MgNiSi2O6 (space group C2/c), T/K = 300
functional: r2SCAN+U
phonon thermal conductivity: 13 W/mK
lattice thermal conductivity κ_pure of isotopically pure material: 13 W/mK
phonon thermal conductivity for a grain size of 100 nm: 7.8 W/mK
lattice component of thermal diffusivity: 4.7 mm²/s
constant-volume heat capacity: 2.70 MJ/(m³ K)
heat-capacity-weighted mean anharmonic linewidth relative to frequency (%): 0.98

Al4SbAs3 (space group P-43m), p-type carriers
functional: r2SCAN with spin–orbit coupling
remark: The undoped crystal's own electrons and holes change the coefficient by 10 μV/K or more up to 10¹⁸ per cm³ at 900 K, and the second set's often at heavier doping and lower temperature too. Those values hang on the gap, and on giving electrons and holes the same relaxation time. r2SCAN usually makes a gap too narrow. HSE06 gives these bands a gap of 1.21 eV
thermoelectric power (TEP) at 300 K with doping of 1e+18 per cubic centimetre: 471 μV/K
thermoelectric power (TEP) at 300 K with doping of 1e+19 per cubic centimetre: 277 μV/K
thermoelectric power (TEP) at 300 K with doping of 1e+20 per cubic centimetre: 117 μV/K
thermoelectric power (TEP) at 300 K with doping of 1e+21 per cubic centimetre: 43 μV/K

Ca2Ag3RuO6 (space group C2/m), T/K = 300
functional: r2SCAN meta-GGA
a-axis lattice thermal conductivity of a single 100 nm grain: 4.2 W/mK
grain-interior phonon thermal conductivity parallel to b at 100 nm grain size: 4.0 W/mK
lattice contribution to the thermal conductivity along c within one grain of size 100 nm: 6.0 W/mK

MgGaF5 (space group C2221)
functional: r2SCAN meta-GGA
average on-site force constant of Mg: 182 N/m
average on-site force constant of Ga: 373 N/m
average on-site force constant of F: 146 N/m

MnCrO4 (space group Cmcm)
functional: r2SCAN+U
specific heat capacity at constant volume c_V (T = 298 K): 0.644 J g⁻¹ K⁻¹

CaMo2O4 (space group Fd-3m)
functional: PBEsol+U
frequency of the strongest IR mode: 419 1/cm
intensity of the strongest IR band: 2698 km/mol
IR intensity summed over all modes: 4412 km/mol
largest ω_LO among the polar modes: 617 1/cm

Pd2Sb (space group Cmc21)
functional: HSE06 with spin–orbit coupling
σ_c/τ (undoped, 300 K): 180 ×10¹⁸ per Ω m s
σ_c/τ (undoped, 600 K): 180 ×10¹⁸ per Ω m s
σ_c/τ (undoped, 900 K): 190 ×10¹⁸ per Ω m s

Ca2HfZrN4 (space group P2/m)
functional: HSE06 with spin–orbit coupling
ratio of electrical conductivity to relaxation time along the highest-conductivity axis at 900 K without doping: 0.0017 ×10¹⁸ per Ω m s
undoped σ/τ along the second-best conducting axis at 900 K: 0.0017 ×10¹⁸ per Ω m s
smallest principal value of intrinsic σ/τ at 900 K: 0.0013 ×10¹⁸ per Ω m s

CdZn3Se4 (space group P-4m2)
functional: r2SCAN and r2SCAN+rVV10
max. EO coefficient r_ij: 3.19 pm/V
maximum n³r: 52.3 pm/V
highest n³r normalized by the relative permittivity in the field direction: 5.46 pm/V

Bi(CO3)F (space group P-62m), electrons
functional: HSE06 with spin–orbit coupling
thermoelectric power (TEP) at 600 K with doping of 1e+18 per cubic centimetre: -642 μV/K
thermoelectric power (TEP) at 600 K with doping of 1e+19 per cubic centimetre: -444 μV/K
thermoelectric power (TEP) at 600 K with doping of 1e+20 per cubic centimetre: -251 μV/K
thermoelectric power (TEP) at 600 K with doping of 1e+21 per cubic centimetre: -103 μV/K

BiMgO2F (space group P4mm), p-type carriers
functional: r2SCAN with spin–orbit coupling
thermoelectric power (TEP) at 900 K with doping of 1e+18 per cubic centimetre: 874 μV/K
thermoelectric power (TEP) at 900 K with doping of 1e+19 per cubic centimetre: 676 μV/K
thermoelectric power (TEP) at 900 K with doping of 1e+20 per cubic centimetre: 478 μV/K
thermoelectric power (TEP) at 900 K with doping of 1e+21 per cubic centimetre: 282 μV/K

monoclinic SiAs (space group C2/m)
functional: HSE06 with spin–orbit coupling
intrinsic Seebeck coefficient at 900 K: -215 μV/K

SrScSi4N7 (space group P63mc), conduction electrons
functional: r2SCAN with spin–orbit coupling
thermoelectric power (TEP) at 900 K with doping of 1e+18 per cubic centimetre: -778 μV/K
thermoelectric power (TEP) at 900 K with doping of 1e+19 per cubic centimetre: -580 μV/K
thermoelectric power (TEP) at 900 K with doping of 1e+20 per cubic centimetre: -383 μV/K
thermoelectric power (TEP) at 900 K with doping of 1e+21 per cubic centimetre: -196 μV/K

Rb3P6N11 (space group P4132), at 600 K
functional: r2SCAN meta-GGA
median free path ℓ of the phonons that carry heat: 2.9 nm
median group velocity of heat-carrying phonons: 2.2 km s⁻¹
median phonon scattering time for heat-carrying modes: 3.3 ps

Ba2ScIrO6 (space group Fm-3m), at 600 K
functional: r2SCAN meta-GGA
upper cut-off frequency enclosing 50% of the integrated spectral thermal conductivity κ(ω): 73 1/cm
upper cut-off frequency enclosing 90% of the integrated spectral thermal conductivity κ(ω): 214 1/cm

Ag3MnF7 (space group Cm)
functional: r2SCAN+U
energy above the convex hull: 55 meV/atom
ρ_calc: 5.58 g/cc

Hg2Ge2AsP3 (space group C2)
functional: HSE06 with spin–orbit coupling
n_i(300 K): 7e+13 cm^-3
n_i(600 K): 3.2e+16 cm^-3
n_i(900 K): 3.8e+17 cm^-3

Gd2Ge2O7 (space group C2/m)
functional: r2SCAN meta-GGA
remark: without LO-TO splitting
highest optical phonon frequency at Γ: 946 1/cm

MoP (space group P-6m2), at 600 K
functional: r2SCAN meta-GGA
cubic force at classical thermal amplitudes (% of harmonic): 16
four-phonon scattering as a percentage of all scattering of heat-carrying phonons: 6
percentage of κ_lat carried by phonon coherences: 0.00

GeS (space group P4/nmm)
functional: HSE06 hybrid DFT
electronic dielectric constant: 18.9
refractive index n: 4.34
Δn: 1.565
below-gap reflectance: 0.391
electronic dipole polarizability: 8.45 Å³ per formula unit
experiment: GeS (Pnma): electronic permittivity 14.8 (along c), refractive index 3.48 (at 589 nm)

Sr3Ga3Ge2TaO14 (space group P321)
functional: r2SCAN meta-GGA
remark: signs depend on the cell's orientation
NLO coefficient d11: -1.05 pm/V

MgSn3Se4 (space group R-3m)
functional: r2SCAN+rVV10
remark: may be too low, without LO-TO splitting
high-frequency edge of the phonon DOS: 256 1/cm

cubic K2NaYF6, conduction electrons
functional: r2SCAN with spin–orbit coupling
largest ratio of power factor to scattering time at 300 K: 3.1 ×10¹⁰ W/(m K² s)
largest ratio of power factor to scattering time at 600 K: 8.8 ×10¹⁰ W/(m K² s)
largest ratio of power factor to scattering time at 900 K: 16 ×10¹⁰ W/(m K² s)

BaTe2 (space group I4/mcm)
functional: r2SCAN with spin–orbit coupling
remark: The undoped crystal's own electrons and holes change the coefficient by 10 μV/K or more up to 10¹⁸ per cm³ at 600 K and up to 10¹⁹ at 900 K, and the second set's often at heavier doping and lower temperature too. Those values hang on the gap, and on giving electrons and holes the same relaxation time. r2SCAN usually makes a gap too narrow. HSE06 gives these bands a gap of 1.06 eV
Seebeck coefficient S (undoped, DOS scattering, 600 K): 495 μV/K
Seebeck coefficient S (undoped, DOS scattering, 900 K): 347 μV/K

Ba3AlF9 (space group Pnma)
functional: r2SCAN meta-GGA
high-frequency edge of the phonon DOS: 660 1/cm
phonon band centre: 245 1/cm
θ_D (from mean phonon frequency): 469 K
largest gap in the vibrational density of states (VDOS): 100 1/cm
zero-point energy correction: 45.5 meV/atom
specific heat capacity at constant volume c_V (T = 298 K): 0.461 J g⁻¹ K⁻¹

Ti2Cu3 (space group P4/nmm)
functional: r2SCAN meta-GGA
remark: has imaginary modes
most negative vibrational frequency of the lattice: -36 1/cm
high-frequency edge of the phonon DOS: 322 1/cm

Zn2InPN4 (space group Pmn21), T/K = 300
functional: r2SCAN meta-GGA
cubic force at classical thermal amplitudes (% of harmonic): 14
four-phonon scattering as a percentage of all scattering of heat-carrying phonons: 4
percentage of κ_lat carried by phonon coherences: 1

MgInVO4 (space group P4122), at 300 K
functional: r2SCAN+U
median free path ℓ of the phonons that carry heat: 120 nm
median group velocity of heat-carrying phonons: 3.5 km s⁻¹
median phonon scattering time for heat-carrying modes: 29 ps

SrCa2SbN (space group P4/mmm)
functional: r2SCAN with spin–orbit coupling
remark: The undoped crystal's own electrons and holes change the coefficient by 10 μV/K or more up to 10¹⁸ per cm³ at 600 K and up to 10¹⁹ at 900 K, and the second set's often at heavier doping and lower temperature too. Those values hang on the gap, and on giving electrons and holes the same relaxation time. r2SCAN usually makes a gap too narrow. HSE06 gives these bands a gap of 0.87 eV
n_i(300 K): 2.5e+14 cm^-3
n_i(600 K): 1.3e+17 cm^-3
n_i(900 K): 1.5e+18 cm^-3

SrZnO2 (space group P3121)
functional: r2SCAN meta-GGA
refractive index n_⊥ for polarisation normal to c: 1.905
index of refraction for c-polarized light: 1.911

CsTcO4 (space group Pnma), conduction electrons
functional: r2SCAN with spin–orbit coupling
remark: The electrons are so heavy that they may hop rather than move in bands, which the calculation assumes
thermoelectric power (TEP) at 600 K with doping of 1e+18 per cubic centimetre: -810 μV/K
thermoelectric power (TEP) at 600 K with doping of 1e+19 per cubic centimetre: -611 μV/K
thermoelectric power (TEP) at 600 K with doping of 1e+20 per cubic centimetre: -414 μV/K
thermoelectric power (TEP) at 600 K with doping of 1e+21 per cubic centimetre: -222 μV/K

Sr2NF (space group R-3m), at 300 K
functional: r2SCAN meta-GGA
frequency at 50% cumulative lattice thermal conductivity for 100 nm grains: 89 1/cm
frequency at 90% cumulative lattice thermal conductivity for 100 nm grains: 329 1/cm